Simulation summary

GdPt (Pnma) by r2SCAN+rVV10, corrected for spin-orbit coupling -> enthalpy of formation -1.23 eV atom⁻¹; vs experiment: formation enthalpy = -218.6 kJ/mol (powder, direct synthesis calorimetry)
Cs2CuNbSe4 (Fddd) by r²SCAN -> lattice parameter a 5.801 Å, b lattice parameter 14.768 Å, c lattice constant 25.819 Å; vs experiment: a = 5.804, b = 14.486, c = 25.418 Å (293 K, diffraction, on the paper's own axes)
W5B21 (P6_3/m) by LAK -> bulk modulus B 289 GPa
CuSO4·5H2O (P-1) by HSE -> Cu spin magnetic moment ms 0.81 μB
GdFeO3-type YTiO3 by HSEsol -> highest Γ-point phonon frequency including LO-TO splitting 700 cm^-1
WB4 (tungsten tetraboride) (P6_3/mmc) by r2SCAN0 -> enthalpy of formation -0.24 eV atom⁻¹
rock-salt HfN (Fm-3m) by OFR2 -> c33 628 GPa, c44 117 GPa, c66 117 GPa; vs experiment: C44 = 150 GPa (295 K, neutron scattering)
pyrite-type osmium diselenide by HSE06+D3 -> calculated band gap Eg 0.69 eV
YIG (yttrium iron garnet) by r2SCAN+D4 -> vL 7.17 km/s, vT 3.81 km/s, Debye temperature 558 K; vs experiment: longitudinal speed of sound = 7.2 km/s (garnet), transverse speed of sound = 3.886 km/s (garnet, 293 K, Hill average of single-crystal elastic constants, ultrasonic pulse), Debye temperature = 560 K (from elastic constants)
Heusler Ru2HfSn by vdW-DF2 -> enthalpy of formation -0.46 eV atom⁻¹
tetragonal silver gallium disulfide by r²SCAN -> G (polycrystalline average) 20.2 GPa, orientation-averaged Young's modulus 55.2 GPa, isotropic Poisson's ratio 0.365, c11 90.2 GPa, c12 60.0 GPa, c13 59.5 GPa; vs experiment: shear modulus = 19 GPa, Young's modulus = 52 GPa, Poisson's ratio = 0.37, C11 = 86.5 GPa (chalcopyrite), C12 = 56 GPa (average of published measurements), C13 = 59.2 GPa (tetragonal, single crystal, 298 K)
BiCu3O2(SeO3)2Cl (Pmmn) by B3LYP -> Cu spin magnetic moment ms 0.72 μB
cobalt triphosphide skutterudite by B3LYP -> atomic volume 14.8 Å^3/atom; vs experiment: volume = 14.33 Å³/atom (diffraction)
BiPS4 (bismuth tetrathiophosphate) (Ibca) by r2SCAN, corrected for spin-orbit coupling -> enthalpy of formation -0.32 eV atom⁻¹
chalcopyrite zinc germanium diarsenide (I-42d) by revTPSS -> enthalpy of formation -0.10 eV atom⁻¹; vs experiment: formation enthalpy = -73.2 kJ/mol
Hg3AsS4Cl (P6_3mc) by MS2 -> atomic volume 25.2 Å^3/atom
ZrSiS (zirconium silicon sulfide) (P4/nmm) by optB88-vdW -> vL 7.14 km/s, vT 4.29 km/s, Debye temperature 545 K
Eu (europium) (Im-3m) by vdW-DF-cx -> lattice parameter a 4.232 Å
CaAl2Si2O7(OH)2·H2O (Cmcm) by r2SCAN+D3 -> enthalpy of formation -2.60 eV atom⁻¹; vs experiment: formation enthalpy = -1165.2 kcal/mol for CaAl2Si2O8(H2O)2 (lawsonite, 298 K)
BiCdO2Cl (P21/m) by DFT-LDA -> enthalpy of formation -1.42 eV atom⁻¹
FeB-type hafnium monosilicide by vdW-DF3-opt2 -> atomic volume 16.9 Å^3/atom; vs experiment: volume = 16.97 Å³/atom (diffraction)
γ-CuTi-type TiAg by HSEsol -> lattice parameter a 2.874 Å, c lattice constant 8.066 Å; vs experiment: a = 2.903 Å
Rb2AgVS4 (Fddd) by r2SCAN+D3 -> lattice parameter a 5.785 Å, b lattice parameter 13.273 Å, c lattice constant 22.878 Å; vs experiment: a = 5.82, b = 13.359, c = 23.184 Å (diffraction, on the paper's own axes)
rock-salt NaCl (Fm-3m) by DFT-LDA -> calculated Eg^dir 5.08 eV; vs experiment: band gap = 9.0 eV